Computed values

K4Ag2SbBi (Amm2)
functional: revPBE
calculated band gap: 1.1 eV

(100) matlockite-type BaFCl surface (P4/nmm), 4.3 Å slab
functional: DFT (PBEsol)
ionization energy: 7.3 eV

(110) tetragonal WSi2 surface (I4/mmm), 6.8 Å slab
functional: PET-OMat-S (machine-learned potential)
surface energy: 2.1 J/m2

(11-20) ordered Cd0.5Hg0.5Se surface (P3m1), 4.4 Å slab
functional: MACE-MPA-0 (machine-learned potential)
surface energy: 0.1 J/m2

Hf4Ni7Ge6 (Im-3m)
functional: DFT (PBE)
lattice constant a: 7.913 Å
density: 10.46 g/cm³
mean distance to the nearest neighbour: 2.542 Å
mean distance from Hf to its 12 nearest neighbours: 2.821 Å

NiAs-type NiTe (P63/mmc), (10-10) surface, 10.3 Å film
functional: DFT (PBEsol)
work function: 4.7 eV

NbSi5C6 (P3m1), B on the C site (B_C) (site 3 of 6), 4.17% B doping
functional: DFT (r2SCAN)
lattice constant a: 3.117 Å
lattice constant c: 15.73 Å
mean distance from the doped site to its 4 nearest neighbours: 2.076 Å
change in volume per atom: 0.412 %

ScTaO4 (I41md), neutral Ta vacancy, 36-atom cell
functional: MS2
calculated widest gap near the Fermi level: 1.977 eV
calculated gap between filled and empty levels: 0.000 eV

In2GaN3 (P3m1), neutral interstitial H (H_i), calculated in a cell of 36 atoms
functional: DFT (PBE)
calculated gap between filled and empty levels: 0.000 eV

TiBr4 (C2/c)
functional: r2SCAN+D3(BJ)
volume: 29 Å³/atom
measured: TiBr4 (Pa-3): volume 35.67 Å³/atom (diffraction)

AlSb, (100) film, about 14 Å thick, with Bi for the outermost Sb
functional: r2SCAN+rVV10
calculated band gap: 0.0 eV

VSn3O8 (Immm)
functional: LAK
remark: doubtful
hole mass (harmonic mean over directions): 3.444 m_e